Compound & Symmetry & System & Method & Remark & Result & observed \\
\hline
Al5As4InP2 & P3m1 & - & PBEsol & - & V/N 22.9 A^3/atom & - \\
Bi3Sc4Se & Cmmm & P = 3 GPa & r2SCAN & - & first-shell Sc bond distance (max.) 2.981 Å; relative volume variation -4.013 % & - \\
BaGe8Mg3O20 & Pm & - & r2SCAN & - & median energy of optical excitations 10.90 eV & - \\
GeK2MgS4 & I-42m & - & PBEsol & - & elastic stiffness coefficient c33 93.62 GPa; elastic stiffness coefficient c44 11.51 GPa; isotropic Poisson ratio (VRH) 0.264; longitudinal acoustic velocity (polycrystalline average) 4.253 km/s; vt (polycrystal) 2.408 km/s; Debye temperature from elastic wave velocities 279.4 K & - \\
NaC9H7O7 & P-1 & - & HSE06 & - & computed Eg 4.35 eV & - \\
Li4Sn2S5O & Cm & - & SevenNet-0 (machine-learned potential) & - & E_form -1.00 eV per atom & - \\
CN3Ta2Zr2 & Imm2 & - & r2SCAN & - & density of states within about 0.2 eV of the Fermi energy 0.429 states/eV per atom & - \\
Ag2Zn3Ga3 & R32 & - & PBEsol & - & E_form -0.02 eV per atom & - \\
RhSn2 & Cmce & - & PET-MAD-S 1.6 (machine-learned potential) & - & V/N 20.4 A^3/atom & RhSn2 (I4/mcm): volume 19.25 Å³/atom (diffraction) \\
NbS2 & R-3m & - & r2SCAN+D3(BJ) & - & bulk modulus K 48 GPa & NbS2 (phase not stated): bulk modulus 57 GPa \\
C22H10Cl4N2 & P-1 & at 4 GPa & PBEsol+D3(BJ) & - & computed Eg 1.33 eV & - \\
Pb7Sc3 & Cmmm & - & HSE06 & - & density of states within about 0.2 eV of the Fermi energy 0.460 states/eV per atom & - \\
Cu4Cd2SiGeS8 & Amm2 & on the lattice of Cu4Zn2SiGeS8 & LDA & - & CBM effective mass 0.18 m_e & - \\
InPt4Sc5 & P4/mmm & - & PET-OMat-S (machine-learned potential) & - & VRH shear modulus G 41.28 GPa; polycrystalline Young's modulus (Hill) 110.1 GPa; elastic stiffness coefficient c11 160.8 GPa; elastic stiffness coefficient c12 88.84 GPa; elastic stiffness coefficient c13 90.47 GPa; elastic stiffness coefficient c33 133.9 GPa & - \\
CeFe2Zn3 & P6/mmm & - & PBEsol & doubtful & V/N 15.2 A^3/atom & - \\
CaLuSi2 & Amm2 & - & HSEsol & - & density of states within about 0.2 eV of the Fermi energy 0.409 states/eV per atom; mean carrier speed at the Fermi energy 5.020 10⁵ m/s & - \\
HgFe & P4/mmm & on the lattice of PtFe & PBEsol & doubtful & orbital magnetic moment of the most magnetic element 0.023 Bohr magnetons & - \\
GeMg2O4 & I-42d & lattice fixed to that of Mg2SiO4 & LDA & - & computed Eg 3.64 eV & GeMg2O4 (spinel, Fd-3m): optical gap 5.1 eV (film, spectroscopic ellipsometry) \\
AgInSiTe4Zn & I-4 & - & SCAN+rVV10 & - & V/N 32.4 A^3/atom & - \\
In5AlP5Sb & P3m1 & +2% uniaxial strain along [1-100] & PET-OMat-S (machine-learned potential) & - & V/N 27.1 A^3/atom & - \\
V2MoO6 & P-31m & - & r2SCAN+SOC & - & net magnetic moment μ 0.44 μ_B/atom & - \\
Au2InPd7Sn2 & Cm & P = 20 GPa & PBEsol & - & V/N 14.8 A^3/atom & - \\
CoHf5Os4 & P4/mmm & - & HSE12s & - & V/N 16.8 A^3/atom & - \\
Hf2P2PdRu & I-42d & - & PET-MAD-S 1.6 (machine-learned potential) & - & elastic stiffness coefficient c44 60.39 GPa; isotropic Poisson ratio (VRH) 0.381; longitudinal acoustic velocity (polycrystalline average) 4.923 km/s; vt (polycrystal) 2.158 km/s; Debye temperature from elastic wave velocities 277.7 K & - \\